## double perovskite Ba₂ScTaO₆ (space group Fm3̄m)
evGW@r2SCAN results
theoretical band gap: 5.7 eV
experiment: band gap = 4.66 eV (powder, diffuse reflectance)

## AlAsSiO (space group P4/nmm)
DFT-LDA results
density of states within about 0.2 eV of the Fermi level: 0.254 states/eV per atom

## HfSSe (space group P3m1)
rVV10 results
remark: without LO-TO splitting
top optical phonon: 308 cm-1

## Mg₂HfO₄ (magnesium hafnium oxide) (space group Fd3̄m), 8 GPa
DFT (PBEsol) results
remark: without LO-TO splitting
top optical phonon: 816 cm-1

## cubic Pt₃Al, (001) biaxial strain, ε = -3.6%
MS2 results
density of states within about 0.2 eV of the Fermi level: 0.633 states/eV per atom
mean Fermi velocity: 3.876 10⁵ m/s

## Lu₃Y₂GaN₆ (lutetium yttrium gallium nitride) (space group P6̄m2)
DFT (PBEsol) results
lowest optical phonon at the zone centre (negative if imaginary): 72.28 cm⁻¹

## Cd₂SnGeP₄ (space group I4̄), (100) biaxial strain, ε = +3.6%
HSE06 hybrid DFT results
remark: without LO-TO splitting
top optical phonon: 356 cm-1

## WIrTiAl (space group F-43m), on the lattice of NbIrTiAl
r2SCAN meta-GGA results
density of states within about 0.2 eV of the Fermi level: 0.695 states/eV per atom
mean Fermi velocity: 3.365 10⁵ m/s
spin polarisation near the Fermi level: -34.48 %
largest spin moment on one atom: 1.219 μB

## Ca₂PtAuP₂ (calcium platinum gold phosphide) (space group Amm2)
PET-OMat-S (machine-learned potential) results
highest zone-centre vibration of the computed cell: 343.4 cm⁻¹

## RbIn4I5 (space group I4/m), +2.25% biaxial strain in the (001) plane
r2SCAN+rVV10 results
theoretical band gap: 1.9 eV

## WZ InP, under uniaxial strain of -0.75% in the [11̄00] direction
r2SCAN meta-GGA results
energy relative to the unstrained cell: 0.410 meV/atom
uniaxial stress, positive in tension: -0.688 GPa

## intermetallic Co₂NiAl₂ (space group R3m)
HSE06 hybrid DFT results
remark: doubtful
energy of formation: -0.4 eV/atom

## MgCdZn₂Te₃S (space group Cm)
optPBE-vdW results
mean electron mass: 0.12 m_e

## CdSnPAs (space group I2₁2₁2₁), (100) biaxial strain, ε = +1%
N12 results
lowest optical phonon at the zone centre (negative if imaginary): 54.78 cm⁻¹

## intermetallic Ir₁₀CoNi (space group I4/mmm)
r2SCAN meta-GGA results
net moment: 0.3 μB/atom

## Zr₄Sn₂CN (space group P3̄m1)
DFT (PBEsol) results
theoretical band gap: 0.0 eV

## HgCdZn₂Te₄ (mercury cadmium zinc telluride) (space group P4̄m2)
r2SCAN meta-GGA results
lowest optical phonon at the zone centre (negative if imaginary): 25.83 cm⁻¹
mean lattice thermal conductivity at 300 K: 2.074 W/(m K)
lattice thermal conductivity across the c axis at 300 K: 2.471 W/(m K)
mean lattice thermal conductivity at 300 K with a single isotope of each element: 2.099 W/(m K)

## CsHF (space group C2/m), +0.75% uniaxial strain along [100]
r2SCAN meta-GGA results
lowest optical phonon at the zone centre (negative if imaginary): 34.00 cm⁻¹
mean electronic relative permittivity: 2.054
long-wavelength refractive index (mean over directions): 1.433

## ScAlTa₂O₈ (scandium aluminum tantalum oxide) (space group P2/m)
MACE-MPA-0 (machine-learned potential) results
lowest optical phonon at the zone centre (negative if imaginary): 58.64 cm⁻¹

## Sr₂Mg₂HfScAu₄ (space group C222)
HISS+SOC results
volume: 24 Å³/atom

## TaHfMo4 (space group P-3m1)
optB88-vdW results
density of states within about 0.2 eV of the Fermi level: 0.703 states/eV per atom

## cubic Laves phase YbCo₂, (001) biaxial strain, ε = +3%
DFT (PBEsol) results
remark: doubtful
density of states within about 0.2 eV of the Fermi level: 1.871 states/eV per atom
spin polarisation near the Fermi level: -79.04 %
largest spin moment on one atom: 1.389 μB
energy relative to the unstrained cell: 10.39 meV/atom
mean in-plane stress, positive in tension: 3.948 GPa

## CaRuIrSi₂ (calcium ruthenium iridium silicide) (space group I4̄m2)
PBEsol+DMFT results
largest lasting moment of a d shell in the paramagnet: 0.050 μB
largest instantaneous moment of a d shell: 1.385 μB
mass enhancement of the quasiparticles: 1.047

## Cd3HgTe4 (space group R3m), +1.5% uniaxial strain along [1-100]
B3PW91 results
theoretical band gap: 1.1 eV
experiment: Cd0.75Hg0.25Te (alloy, F-43m): optical gap = 1.03 eV (film, electrodeposited, annealed at 300 C, optical absorption)